Simulation summary

As measured, Ga (Cmcm) has a volume of 18.68 Å³/atom (257 K, diffraction). Calculations on gallium (Pnnm) with PBEsol yield a volume of 19.0 Å³/atom.
Calculations on Sn3Zn2O8 (P63mc) with HSE06 yield an energy of formation of -1.56 eV/atom.
With HSE06, we obtain for Ga4NaN4H (P3m1) a volume of 11.6 Å³/atom.
Calculations on GaBe8Co (R3m) with r2SCAN yield an energy of formation of -0.02 eV/atom.
Calculations on Mg5NaB10C2 (Amm2) with r2SCAN yield a density of 2.74 g/cm³, a cohesive energy of 4.92 eV/atom and a states at Fermi level of 0.151 per eV per atom.
Calculations on Nb8Ca4Sr2BaKO24 (Pmmm) with r2SCAN yield a least plasma energy over polarisations of 4.24 eV, a ratio of the second-greatest to the greatest of the three principal plasma energies of 0.96, a share of sunlight that a flat surface absorbs of 42 %, a transmittance of daylight through a film 10 nm thick of 97 %, a plasmonic quality −ε1/ε2 at 633 nm of 1.87 and a reflectance at 633 nm of 60 %.
Calculations on MnMgB2O5 (P-1) with HSE06 yield a free path beyond which half of the heat is carried at 300 K by the Boltzmann equation in HSE06 of 22.9 nm and a share of the heat-carrying phonons' scattering that is by four-phonon collisions at 300 K by the Boltzmann equation in HSE06 of 10.8 %.
Calculations on Ga3Al3O8 (Cm) with r2SCAN yield an energy of formation of -2.60 eV/atom.
Calculations on Zr15Mg4O34 (P-1) with r2SCAN yield a volume of 11.6 Å³/atom.
Calculations on CsGe8H (P21/m) (wavelength: 193) with HSE06 yield a refractive index at 193 nm on HSE06's bands of 1.19 and a birefringence at 193 nm on HSE06's bands of 0.321.
Calculations on the (01-13) surface of K2GeH3 (P3m1) with r2SCAN (remark: perhaps lowered by a distortion) yield a surface energy of 0.14 J/m2.
With r2SCAN+rVV10, we obtain for CdK2GeO4 (Pca21) a density of 4.16 g/cm³ and a cohesive energy of 4.13 eV/atom.